DFT results

Compound & Symmetry & Case & Method & Cell volume per atom [A^3/atom] & measured \\
\hline
Sc$_2$GeS & R$\bar{3}$m, No. 166 & - & r²SCAN & 19.5 & - \\
GdIn$_{15}$Ge$_8$Te$_{48}$ & P1, No. 1 & - & r²SCAN+rVV10 & 32.2 & - \\
Pd-Ag compound PdAg$_{15}$ & P$\bar{6}$m2, No. 187 & - & r²SCAN+rVV10 & 16.8 & - \\
Zr$_{14}$NbAg$_2$Hg$_2$Sn & P4$_2$/m, No. 84 & - & r²SCAN+rVV10 & 21.2 & - \\
radium lanthanum arsenide (RaLa$_{24}$As$_{23}$) & I422, No. 97 & - & r²SCAN+rVV10 & 26.7 & - \\
Hf2Pd2In & P42/mnm & no spin & r²SCAN & 18.9 & - \\
W-Mo compound W$_3$Mo & Fm$\bar{3}$m, No. 225 & - & r²SCAN & 15.8 & - \\
In2Te2Se & Cc & - & r²SCAN+rVV10 & 33.9 & - \\
Y-Pd-Sn compound YPd$_6$Sn & Fm$\bar{3}$m, No. 225 & - & LDA & 15.7 & - \\
ScMg2Rh2 & I4/mmm & - & r²SCAN & 16.8 & - \\
magnesium ruthenium sulfide (Mg$_{15}$RuS$_{16}$) & Im$\bar{3}$m, No. 229 & - & r²SCAN+rVV10 & 17.2 & - \\
CsLu$_2$CuTeSe$_3$ & Cmc2$_1$, No. 36 & - & r²SCAN+rVV10 & 27.2 & - \\
Ca3CuGa2P3S & R3m & no spin & r²SCAN & 20.8 & - \\
NiSiTe & R-3m & - & r²SCAN & 18.7 & - \\
W$_{16}$O$_{47}$(O$_2$) & P1, No. 1 & - & r²SCAN & 13.2 & - \\
MoTeSe & P63mc & - & r²SCAN+rVV10 & 23.0 & - \\
wadsleyite (magnesium orthosilicate) & - & - & r²SCAN & 9.6 & volume 9.61 Å³/atom (diffraction) \\
CsLu3Zr2N6 & P-3m1 & - & r²SCAN & 14.5 & - \\
LiCuMgSiSe$_2$S$_2$ & P$\bar{4}$2$_1$m, No. 113 & - & r²SCAN & 21.2 & - \\
Ti$_4$TaWRe$_2$Cd$_2$ & P4mm, No. 99 & - & r²SCAN+rVV10 & 16.7 & - \\
Ca7NiGa16Se16S16 & P2 & - & r²SCANh & 23.7 & - \\
calcium terbium yttrium nitride (CaTb$_3$Y$_{12}$N$_{16}$) & R3m, No. 160 & - & r²SCAN & 14.8 & - \\
cadmium beryllium oxide (CdBeO$_2$) & I$\bar{4}$2d, No. 122 & - & r²SCAN & 10.3 & - \\
In$_{32}$GeBi$_{30}$Te & Cm, No. 8 & - & r²SCAN+rVV10 & 30.4 & - \\
NaLiCdSiSe$_4$ & Pc, No. 7 & - & HSE06+D3 & 24.7 & - \\
CuMgPS4 & I-4 & - & r²SCAN & 21.2 & - \\
magnesium ruthenium silicide (MgRuSi) & P4/nmm, No. 129 & - & LDA & 16.1 & - \\
europium palladium oxide (EuPd$_3$O$_4$) & Pm$\bar{3}$n, No. 223 & - & r²SCAN & 12.5 & - \\
tantalum (Ta) & P6/mmm, No. 191 & - & r²SCAN & 18.7 & Ta (P-421m): volume 18.41 Å³/atom (diffraction) \\
LiGeB$_6$ & Cmce, No. 64 & - & r²SCAN & 9.1 & - \\
Ti11Mo5N15 & P4mm & - & r²SCAN & 9.8 & - \\
Th2GeTe & R-3m & - & PBEsol & 29.0 & - \\